Computed values

When wurtzite AlN (space group P63mc, No. 186) is calculated with DFT-PBEsol, the static relative permittivity is 8.6. As measured, it has a static permittivity of 8.5 (hexagonal).

When hexagonal Rb3Bi (space group P63/mmc) is calculated with DFT-PBE, the theoretical energy band gap is 0.00 eV.

We ran vdW-DF-cx on h-BN (+1% uniaxial strain parallel to [1-100]) and found that its lowest ω_opt(Γ) (< 0 if imaginary) is 56.60 cm^-1.

We ran DFT-r2SCAN on NaCsI2 (space group P-3m1, No. 164) and found that its directional harmonic mean hole mass ⟨1/mh*⟩⁻¹ is 1.048 m0.

When LuY2Ni3Sb3 (space group P3m1) (-2% uniaxial strain along [11-20]) is calculated with DFT-PBE, the V/N is 20.9 Å³ per atom.

We ran DFT (LDA) on NiCo2Ge6 (space group P-3m1, No. 164) (P = 12 GPa) and found that its cell parameter a is 3.851 Å, its length of lattice vector c is 9.363 Å, its ρ is 8.457 g cm⁻³, its avg. NN distance rNN is 2.331 Å, its shortest Ni–X distance (X in the first shell) is 2.361 Å and its distance from Ni to its farthest first-shell neighbor is 2.390 Å.

We ran rev-vdW-DF2 on Pb2CGe (space group P3m1, No. 156) and found that its cell parameter a is 3.623 Å, its length of lattice vector c is 25.49 Å, its ρ is 8.577 g cm⁻³, its avg. NN distance rNN is 2.571 Å, its shortest Ge–X distance (X in the first shell) is 2.837 Å and its distance from Ge to its farthest first-shell neighbor is 3.261 Å.

We ran LAK on RuNb3CN2 (space group I4mm, No. 107) (P = 6 GPa) and found that its density of states within about 0.2 eV of the Fermi energy is 0.505 states/eV per atom.

We ran PET-OMat-S (machine-learned potential) on HfTiV2O8 (space group Cmm2) and found that its lowest ω_opt(Γ) (< 0 if imaginary) is -96.49 cm^-1.

We ran DFT-r2SCAN on Al2W (space group Cmmm, No. 65) and found that its ρ is 8.792 g cm⁻³, its avg. NN distance rNN is 2.643 Å, its cell parameter a is 4.082 Å, its lattice parameter b is 11.85 Å, its length of lattice vector c is 3.713 Å and its average nearest-neighbor distance at the 10-coordinate W site is 2.723 Å.

When Hf2Si2PI (space group P4mm, No. 99) is calculated with DFT-r2SCAN (remark: doubtful), the density of states within about 0.2 eV of the Fermi energy is 0.162 states/eV per atom.

When MgO (space group Fm-3m, No. 225) (P = 6 GPa) is calculated with GW (G0W0@PBE), the theoretical energy band gap is 7.75 eV. Experimentally, MgO (Fm-3m) at ambient pressure has a band gap of 7.8 eV.